First-principles data

Q: What does PBE+D3(BJ) give for a freestanding sheet of VHfSe4 (space group #12) (1 layer)?
A: The net spin moment is 0.19 μ_B/atom.

Task: estimate the GGA-PBEsol result for the (001) NiRuSi2 surface (space group #4) (4.6 Å film).
Answer: workfunction 4.48 eV

Q: What does SevenNet-0 (machine-learned potential) give for neutral interstitial Li (Li_{i}) in MgSr2H6 (space group #164) (27-atom cell, from the pure elements)?
A: The formation energy E_f is -0.64 eV.

Q: What does PET-OMat-S (machine-learned potential) give for WGeSi (space group #63)?
A: The softest optical mode frequency at q = 0 (negative if unstable) is 123.6 cm^-1.

Task: estimate the r2SCAN meta-GGA result for a (001)-oriented film of BiSn (about 10 Å thick, with Al for the outermost Sn).
Answer: calculated bandgap energy 0.00 eV

Task: estimate the MACE-MPA-0 (machine-learned potential) result for Au3Li (space group #69).
Answer: V/N 17.1 Å³ per atom
Experimentally, Au3Li (Pm-3m) has a volume of 15.68 Å³/atom (diffraction).

Task: estimate the GGA-PBEsol result for Al3P2As (space group #44).
Answer: calculated minimum direct band gap 1.455 eV

Task: estimate the GGA-PBE result for a Sb-on-Cr substitution (Sb_{Cr}) in a sheet of Mn2CrO6 (1 in 4).
Answer: unit-cell edge length a 5.075 angstrom, height difference Δz between the highest and lowest atoms 1.989 angstrom, doped-site bond distance d_avg, averaged over the 6 nearest neighbours 2.011 angstrom and per-atom area change ΔA/A0 2.213 %

Q: What does GGA-PBEsol give for the (110) surface of MoCoSi (space group F-43m) (9.8 Å film)?
A: The workfunction is 4.75 eV.

Q: What does PBE+D3(BJ) give for ordered PtSe0.25S1.75 (space group #156)?
A: The ΔHf is -0.45 eV atom⁻¹.

Q: What does RPBE+U give for the (11-20) ZnHgMgS3 surface (space group #156) (7.9 Å film)?
A: The IP is 5.99 eV.

Task: estimate the DFT-LDA result for ordered Zr0.5Ti0.5Cl4 (space group #3).
Answer: V/N 23.6 Å³ per atom